Calculated properties

- Ba₂P₇Cl (space group No. 11): DFT (PBE) enthalpy of formation -0.86 eV atom⁻¹
- Cr₂SrO₄ (space group No. 227): r2SCAN meta-GGA enthalpy of formation -2.54 eV atom⁻¹
- MgNaN (space group No. 129): r2SCAN meta-GGA enthalpy of formation -0.45 eV atom⁻¹
- Ag₇F₅ (space group No. 2): HSE06 hybrid DFT enthalpy of formation -0.88 eV atom⁻¹
- AgBa₂O₃ (space group No. 71): HSE06 hybrid DFT enthalpy of formation -1.80 eV atom⁻¹
- Co₂La (space group No. 160): r2SCAN meta-GGA enthalpy of formation 0.07 eV atom⁻¹
- AgRuPu₂ (space group No. 123): DFT (PBE) enthalpy of formation -0.08 eV atom⁻¹
- CdZn2InTe4 (space group R3m): r2SCAN meta-GGA enthalpy of formation -0.49 eV atom⁻¹
- Zr₂HfSi₆ (space group No. 63): r2SCAN meta-GGA enthalpy of formation -0.63 eV atom⁻¹
- VO₂ (space group No. 14): r2SCAN+U enthalpy of formation -2.45 eV atom⁻¹ [experiment: formation enthalpy -713 kJ/mol (298 K)]
- BaB₂O₄ (space group No. 60): r2SCAN meta-GGA enthalpy of formation -2.88 eV atom⁻¹
- Ba3Ca3TlBi2 (space group P-62m): r2SCAN+rVV10 enthalpy of formation -0.85 eV atom⁻¹
- Cs4AgF5 (space group I4): r2SCAN meta-GGA enthalpy of formation -2.48 eV atom⁻¹
- CoCl₂ (space group No. 137): r2SCAN meta-GGA enthalpy of formation -0.99 eV atom⁻¹ [experiment: CoCl2 (R-3m): formation enthalpy -313 kJ/mol, or -1.08 eV/atom (298 K, assessed thermochemical data)]
- CdNa₂O₂ (space group No. 9): r2SCAN meta-GGA enthalpy of formation -1.33 eV atom⁻¹
- RuSrKO₄ (space group No. 129): r2SCAN meta-GGA enthalpy of formation -1.94 eV atom⁻¹